{"compound": "niobium monoboride", "system": "(001) slab, ~8 Å thick", "method": "DFT (PBE)", "work function φ [eV]": 3.44}
{"compound": "zinc-blende scandium mononitride", "system": "(110) surface, 6.8 Å thin film", "method": "r2SCAN+rVV10", "CBM depth below vacuum [eV]": 1.97}
{"compound": "Ge2Hf3SiN8", "space_group": "Pm, #6", "method": "PET-OMAD-S (machine-learned potential)", "highest zone-center phonon frequency of the computed cell [1/cm]": 930.6}
{"compound": "ordered Hf0.5Zr0.5S2", "space_group": "C2/m, #12", "method": "MACE-MPA-0+D3(BJ) (machine-learned potential)", "heat of formation [eV/atom]": -1.67}
{"compound": "clinopyroxene magnesium metagermanate", "system": "(001) surface, 10.3 Å thin film", "method": "PBE+D3(BJ)", "ionization potential [eV]": 6.73}
{"compound": "Al6AsNSb4", "space_group": "P3m1, #156", "method": "revPBE+D3(BJ)", "density of electronic states g(E) within roughly 0.4 eV on either side of the Fermi level [states/eV per atom]": 0.117}
{"compound": "W2MoS3Se3", "space_group": "Cm", "system": "sheet, 1 layer", "method": "HSE06@PBE", "remark": "doubtful", "CBM depth below vacuum [eV]": 3.45}
{"compound": "ordered Ta0.25Nb0.75", "space_group": "Fm-3m, #225", "system": "(110) surface, 4.7 Å thin film", "method": "PET-OMat-S (machine-learned potential)", "surface energy γ [J/m2]": 2.12}
{"compound": "CsKF2", "space_group": "P4/mmm", "method": "PET-MAD-S 1.6+D3(BJ) (machine-learned potential)", "volume per atom [Å3/atom]": 23.2}
{"compound": "BiSbSTe2", "space_group": "R3m, #160", "system": "2D slab, 1 monolayer", "method": "MACE-MPA-0+D3(BJ) (machine-learned potential)", "energy of cleavage [J/m2]": 0.44}
{"compound": "3R-molybdenum(IV) sulfide", "system": "2D slab, 2-layer", "method": "PBE+D3(BJ)", "energy of cleavage [J/m2]": 0.55}
{"compound": "monoclinic GaAlO3", "space_group": "C2/m, #12", "system": "(100) surface, 11.8 Å thin film", "method": "HSE06@PBE", "ionization potential [eV]": 8.52}
{"compound": "KNi2Se2", "space_group": "I4/mmm, #139", "system": "(100) surface, 5.8 Å thin film", "method": "DFT (PBEsol)", "density of electronic states g(E) within roughly 0.2 eV on either side of the Fermi level [states/eV per atom]": 1.172}
{"compound": "zirconium oxide", "system": "(100) slab, ~8 Å thick", "method": "MS2", "calculated smallest valence-to-conduction band gap at the same k-point [eV]": 3.914}
{"compound": "monoclinic KO3Cl", "system": "(010) surface, 14.0 Å thin film", "method": "HSE06@PBE", "calculated smallest valence-to-conduction band gap at the same k-point [eV]": 6.958, "measured": "bulk KO3Cl (P21/m): band gap = 8.0 eV (reflection and photoemission yield spectra)"}
{"compound": "NbSiC2", "space_group": "P63mc, #186", "method": "DFT-LDA", "density of electronic states g(E) within roughly 0.2 eV on either side of the Fermi level [states/eV per atom]": 0.429, "GH [GPa]": 83.14, "E_Hill [GPa]": 220.1, "elastic stiffness constant C11 [GPa]": 371.2, "elastic stiffness constant C12 [GPa]": 121.2, "elastic stiffness constant C13 [GPa]": 119.3}
{"compound": "YScIn2N4", "space_group": "Cm, #8", "system": "(010) surface, 5.0 Å thin film", "method": "r2SCAN meta-GGA", "work function φ [eV]": 4.11}
{"compound": "cadmium silicon diarsenide", "space_group": "R3m, #160", "system": "(11-20) surface, 8.3 Å thin film", "method": "DFT-LDA", "remark": "doubtful: it includes the strain energy of another functional's geometry", "surface energy γ [J/m2]": 0.43}
{"compound": "Pb2CGe", "space_group": "R3m, #160", "system": "(11-20) surface, 6.2 Å thin film", "method": "DFT (PBE)", "average nearest-neighbour interatomic distance [Å]": 2.188, "geometric slab thickness excluding atomic radii [Å]": 5.414, "shortest interatomic distance [Å]": 1.283}
{"compound": "Hf2Ta3", "space_group": "C2/m, #12", "system": "(001) surface, 8.7 Å thin film", "method": "DFT-LDA", "work function φ [eV]": 3.83}
{"compound": "Zn5SSe4", "space_group": "I-4m2", "method": "DFT (PBEsol)", "average electron effective mass [m_0]": 0.10}
{"compound": "ZrPdSn", "space_group": "F-43m", "system": "Al substituting for Sn, 1 in 8", "method": "r2SCAN meta-GGA", "unit cell dimension a [Å]": 6.343, "average distance from the dopant site to its 4 nearest neighbors [Å]": 2.692, "relative change in mean atomic volume [%]": -0.698}
{"compound": "ordered NiGe0.5Si0.5", "space_group": "P21/m, #11", "system": "(010) surface, 5.1 Å thin film", "method": "DFT (PBE)", "average nearest-neighbour interatomic distance [Å]": 2.279, "geometric slab thickness excluding atomic radii [Å]": 3.418, "shortest interatomic distance [Å]": 2.251}
{"compound": "Ge3Si", "space_group": "P3m1", "system": "(11-20) surface, 11.9 Å film, hydrogen-capped", "method": "DFT-LDA", "remark": "doubtful: it includes the strain energy of another functional's geometry", "γ (relative to bulk and molecular H2) [J/m2]": 0.141}
{"compound": "Bi3SbSe3Te3", "space_group": "P1", "system": "Pb substituting for Bi (site 1 of 3), 1 in 9", "method": "r2SCAN+D3(BJ)", "unit cell dimension a [Å]": 4.239, "b [Å]": 7.358, "c-axis lattice parameter [Å]": 10.34, "average distance from the dopant site to its 6 nearest neighbors [Å]": 3.131, "relative change in mean atomic volume [%]": -0.816}
{"compound": "RuNi", "space_group": "C2/m, #12", "system": "(100) surface, 16.7 Å thin film", "method": "DFT-LDA", "work function φ [eV]": 5.34}
{"compound": "Pb6SSe3Te2", "space_group": "P3m1, #156", "system": "neutral antisite sulfur on the selenium sublattice (S_Se) (site 1 of 3), 48-atom host supercell", "method": "DFT (PBEsol)", "average outward breathing displacement of the defect's nearest neighbours [Å]": -0.059, "maximum host-atom displacement Δr_max [Å]": 0.075}
{"compound": "ordered SnS0.5Se0.5Te", "space_group": "P3m1, #156", "method": "PBE+D3(BJ)", "heat of formation [eV/atom]": -0.24}
{"compound": "TaNiAl2", "space_group": "I-4m2, #119", "method": "PET-OMat-S (machine-learned potential)", "volume per atom [Å3/atom]": 14.7}
{"compound": "A15 Nb3Ga", "system": "neutral gallium vacancy (V_Ga), 32-atom host supercell", "method": "DFT (PBE)", "density of electronic states g(E) within roughly 0.4 eV on either side of the Fermi level [states/eV per atom]": 1.297}
{"compound": "SnSSe", "space_group": "Pm, #6", "system": "2D slab, 2-layer", "method": "GLLB-SC", "reciprocal of the direction-averaged inverse hole effective mass [m_0]": 0.377}
{"compound": "ordered W0.5Mo0.5N", "space_group": "P3m1, #156", "system": "(11-20) surface, 4.4 Å thin film", "method": "DFT (PBE)", "average nearest-neighbour interatomic distance [Å]": 1.969, "geometric slab thickness excluding atomic radii [Å]": 3.202, "shortest interatomic distance [Å]": 1.922}